Formula  Symmetry  Case  Method  Volume per atom [Å^3/atom]  measured
InGeTe2  R-3m  +0.5% uniaxial strain along [1-100]  DFT-LDA  27.1  -
SrSiO3  Pm-3m  at 15 GPa  PBEsol+D3  9.2  SrSiO3 (C2/c) at ambient pressure: volume = 14.87 Å³/atom (293 K, diffraction)
Cd1 Cs1 Na1 O2  C2/m  -  MACE-MPA-0 (machine-learned potential)  20.7  -
Al1 Cu2  Cmc2_1  -  r²SCAN  12.8  -
Ti4C2GeSn  P-6m2  -  GGA-PBEsol  13.8  -
ordered Ba0.5Ca0.5Se  P6_3/mmc  -  PBEsol+D3(BJ)  28.7  -
L12 Fe3Pt  Pm-3m  -2.4% biaxial strain in the (110) plane  r²SCAN+rVV10  12.9  unstrained Fe3Pt (Pm-3m): volume = 14.49 Å³/atom (diffraction)
Ge1 La1 Pt1 Y1  Amm2  -  optB86b-vdW  24.2  -